{"compound": "gold monoselenide", "space_group": "#12", "method": "r²SCAN+D4", "formation enthalpy [eV per atom]": -0.11, "lab value": "formation enthalpy -1.9 kcal/mol (α, 298 K)"}
{"compound": "tetragonal Na3SbS4", "space_group": "P-421c", "method": "HSE06+D3", "theoretical E_gap [eV]": 3.15}
{"compound": "szomolnokite (FeSO₄·H₂O)", "space_group": "#15", "method": "DFT-PBE", "bulk modulus B [GPa]": 45, "lab value": "bulk modulus 45 GPa (high-pressure diffraction)"}
{"compound": "LiIO3", "space_group": "P63", "system": "on the r2SCAN+D4 structure", "method": "DFT-r2SCAN", "remark": "of the electrons alone, at long wavelengths", "RI": 1.88, "optical birefringence": 0.130, "lab value": "refractive index 1.86 (single crystal), size of the birefringence 0.1406 (α, single crystal, at 1060 nm)"}
{"compound": "cubic lanthanum dihydride", "method": "B3LYP", "net magnetization [μB/atom]": 0.00}
{"compound": "M-type hexaferrite BaM", "method": "MS2", "atomic volume [Å³/atom]": 9.3, "lab value": "volume 10.55 Å³/atom (diffraction)"}
{"compound": "α-BIBO", "space_group": "#5", "method": "LAK", "isotropic shear modulus [GPa]": 31.6, "polycrystalline Young's modulus E [GPa]": 79.8, "Poisson coefficient ν in the isotropic approximation": 0.264, "second-order elastic constant C11 [GPa]": 218, "second-order elastic constant C12 [GPa]": 72.4, "second-order elastic constant C13 [GPa]": 66.6}
{"compound": "triclinic CuWO4", "space_group": "P-1", "method": "r²SCAN+D3", "bulk modulus B [GPa]": 128, "lab value": "bulk modulus 139 GPa (triclinic cuproscheelite, high-pressure powder x-ray diffraction)"}
{"compound": "rock-salt TiC", "space_group": "Fm-3m", "method": "rVV10", "atomic volume [Å³/atom]": 10.3, "lab value": "volume 10.13 Å³/atom (diffraction)"}
{"compound": "Ba2YTaO6", "space_group": "Fm-3m", "method": "B3LYP", "atomic volume [Å³/atom]": 15.5}
{"compound": "GdRh2Si2", "space_group": "I4/mmm", "method": "LAK", "longitudinal velocity of sound [km/s]": 5.88, "shear wave velocity [km/s]": 3.44, "Debye characteristic temperature [K]": 442}
{"compound": "rhombohedral tetracesium lead hexabromide", "method": "HSE06+D3", "atomic volume [Å³/atom]": 41.0, "lab value": "volume 42.84 Å³/atom (diffraction)"}